Task: estimate the r2SCAN result for the (100) surface plane of orthorhombic InPdCa (space group Pnma, #62) (top layer Ca, then In).
Answer: E_surf 1.0 J/m2

Q: What does HSE06 give for the (021) surface plane of monoclinic Al₇GaN₈ (space group Cm, #8) (top layer GaAl₃N₄, then Al₄N₄, from the bulk band edges)?
A: The VBM depth below vacuum is 6.6 eV.

Task: estimate the r2SCAN+U result for BaMn2O(PO4)2 (space group C2).
Answer: calculated minimum direct band gap 1.79 eV

Task: estimate the r2SCAN result for the (110) surface plane of orthorhombic PtRh₂Ti₃ (space group Cmmm, #65) (top layer Ti, then Rh, Ti and Pt and, on the other side, top layer Rh, then Ti and Pt).
Answer: average surface formation energy 2.40 J/m2 and average isotropic surface stress (positive = tensile) 3.3 N/m

Task: estimate the r2SCAN+rVV10 result for the (001) surface plane of orthorhombic SnLa₆P₄ (space group Cmcm, #63) (top layer La, then P).
Answer: WF 2.6 eV

Q: What does r2SCAN give for the (022̄1) surface plane of rhombohedral RhBa₄O₆ (space group R3̄c, #167) (top layer half a plane of Ba₂Rh, then O)?
A: The WF is 2.6 eV.

As measured, Ba3B6O11F2 (P21) has a volume of 12.03 Å³/atom (293 K, diffraction).
Q: What does r2SCAN give for monoclinic Ba₃B₆O₁₁F₂ (space group P2₁, #4)?
A: The average volume per atom is 12 Å3/atom.

Q: What does r2SCAN give for the (011̄5) surface plane of rhombohedral CuLuO₂ (space group R3̄m, #166) (top layer half a plane of LuO₂, then Cu, from the bulk band edges)?
A: The E_vac − E_CBM is 2.6 eV.

Task: estimate the r2SCAN result for the (201̄) surface plane of monoclinic Nb₅HfC₄ (space group C2/m, #12) (top layer half a plane of Nb, then Nb and 2 C).
Answer: E_surf 3.2 J/m2

Task: estimate the r2SCAN with HSE06 band edges result for a vacant oxygen site (Va_O) in hexagonal Zr₆SrO₂F₂₂ (space group P6₃mc, #186) (2b site (1/3, 2/3, 0.35)) (remark: further charges may be stable; The perfect crystal gains by a distortion that a defect or a carrier set off in another calculation, so it is probably unstable at 0 K, and these numbers are for the undistorted form).
Answer: emission FWHM at 300 K for hole capture in charge state 0 0.77 eV

Task: estimate the r2SCAN with HSE06 band edges result for a carbon-for-oxygen substitution (C_O) in wollastonite-1A (monocalcium silicate) (Wyckoff 2i, x = 0.27, y = 0.32, z = 0.28, growth conditions giving the defect its lowest formation energy).
Answer: formation energy at the VBM for charge state +1 1.10 eV, formation energy at the VBM for charge state 0 3.85 eV, formation energy at the VBM for charge state -1 7.65 eV and formation energy at the VBM for charge state -2 12.86 eV

Q: What does r2SCAN give for the (101̄0) surface plane of hexagonal ZnNiGd (space group P6̄2m, #189) (top layer Gd, then Ni)?
A: The isotropic surface stress f (tensile positive) is 0.7 N/m.

Task: estimate the HSE06 result for monoclinic PdAg₂Br₈ (space group C2/m, #12).
Answer: calculated single-layer band gap 1.45 eV

Task: estimate the r2SCAN result for the (021) surface plane of orthorhombic Fe₂Dy₃Si₃ (space group Cmcm, #63) (top layer Si, then Dy, Fe and Dy and, on the other side, top layer Dy, then Si, Si and DyFe).
Answer: average surface formation energy 1.45 J/m2 and average isotropic surface stress (positive = tensile) 0.3 N/m

Task: estimate the r2SCAN result for the (110) surface plane of L12 ZnCu₃ (top layer half a plane of Cu, then CuZn).
Answer: E_surf 1.7 J/m2

Q: What does r2SCAN give for the (201̄) surface plane of monoclinic Y₄Al₂O₉ (space group P2₁/c, #14) (top layer Y₄Al₂O₉, then Y₄Al₂O₉, from the bulk band edges)?
A: The VBM depth below vacuum is 5.9 eV.

Task: estimate the HSE06 result for the (010) surface plane of monoclinic C₆H₄Cl₂CuN₂S (space group P2₁/m, #11) (top layer Cl, then Cu, from the bulk band edges).
Answer: VBM depth below vacuum 7.3 eV

Task: estimate the r2SCAN result for the (010) surface plane of orthorhombic gadolinium disilicate (space group Pnma, #62) (top layer Gd, then 2 O, from the bulk band edges).
Answer: VBM depth below vacuum 4.3 eV

Task: estimate the r2SCAN result for the (102) surface plane of tetragonal Cu₂ScYAs₄ (space group P4mm, #99) (top layer half a plane of As, then Cu and, on the other side, top layer half a plane of As, then ScCu).
Answer: average surface formation energy 0.95 J/m2 and average isotropic surface stress (positive = tensile) 0.7 N/m

Q: What does r2SCAN give for the (114) surface plane of orthorhombic Ga₄Au₄Ba₃ (space group Immm, #71) (top layer Au, then Au and BaGa)?
A: The E_surf is 0.6 J/m2.

Task: estimate the r2SCAN+rVV10 with HSE06 band edges result for a nickel-for-scandium substitution (Ni_Sc) in orthorhombic scandium oxide chloride (space group Pmmn, #59) (remark: further charges may be stable).
Answer: free-to-bound emission linewidth at 300 K (electron capture in charge state 0) 0.60 eV

Q: What does r2SCAN give for the (100) surface of BaLa2PdO5 (space group P4/mbm) (ending in La over 2 O, from the bulk band edges)?
A: The VBM depth below vacuum is 1.9 eV.

Task: estimate the HSE06 result for O vacancy in LaNbO4 (space group I41/a).
Answer: (+2/+1) defect level above the top of the valence band 3.65 eV, (+2/+1) defect level below the bottom of the conduction band 2.13 eV, (+1/0) defect level above the top of the valence band 3.99 eV, (+1/0) defect level below the bottom of the conduction band 1.79 eV, (0/-1) defect level above the top of the valence band 5.09 eV and (0/-1) defect level below the bottom of the conduction band 0.68 eV

Q: What does r2SCAN give for the La_Y + Y_La antisite pair in trigonal Ga₂Pd₂YLa (space group P3̄m1, #164) (charge: 0)?
A: The formation energy of a close antisite pair is 0.16 eV.

Task: estimate the r2SCAN+rVV10 result for a neutral In vacancy in TlSe-type InGaTe2 (space group I4/mcm) (In-rich) (remark: Another defect let the crystal relax to a form that is 18 meV per atom lower, so the crystal is unstable at 0 K, and these numbers are for the undistorted form).
Answer: unrelaxed defect formation energy 0.48 eV

Task: estimate the HSE06 result for a niobium-for-zirconium substitution (Nb_Zr) in triclinic Zr₃HfO₈ (space group P1, #1) (Wyckoff position 1a (0.53, 1.0, 0.5)).
Answer: zero-phonon energy for hole capture at a centre of charge 0 3.68 eV, Franck–Condon relaxation energy on hole trapping by the 0 charge state 0.99 eV, average phonon energy ⟨ħω⟩ for hole trapping at a defect of charge 0 76 meV, HR factor S, lower limit (h⁺ capture, charge state 0) 13.1, classical activation energy for non-radiative capture of a hole by the defect with charge 0 1.82 eV and photoluminescence peak energy for radiative recombination of a valence-band hole with the defect in charge state 0 2.69 eV

Q: What does r2SCAN give for the (110) surface plane of orthorhombic BaMn₃P₃O₁₂ (space group Imma, #74) (top layer half a plane of Mn, then O)?
A: The magnetization integrated within the sphere around each topmost Mn atom is 3.88 Bohr magnetons.

Q: What does r2SCAN give for the (101) surface plane of tetragonal Ga₂MgGeN₄ (space group I4̄2m, #121) (top layer half a plane of Mg, then N)?
A: The E_surf is 2.6 J/m2.

Task: estimate the r2SCAN result for the (110) surface plane of L21 AlHfPd₂ (top layer AlHfPd2, then AlHfPd2).
Answer: E_surf 1.6 J/m2

Q: What does r2SCAN give for Ca on Ga's site next to interstitial F in wurtzite GaN (space group P63mc) (remark: Ca_Ga–F_i can rearrange into a lower defect)?
A: The (-1/-2) defect level above the top of the valence band is 0.87 eV.

Q: What does HSE06 give for the (001) surface plane of tetragonal SnGa₄Sb₂Se (space group I4̄2m, #121) (top layer half a plane of Ga, then 2 Sb, from the bulk band edges)?
A: The VBM depth below vacuum is 4.6 eV.

Q: What does HSE06 give for the (010) surface plane of orthorhombic SnZnCu₂Se₂S₂ (space group Fmm2, #42) (top layer Se, then 2 Cu, from the bulk band edges)?
A: The VBM depth below vacuum is 6.0 eV.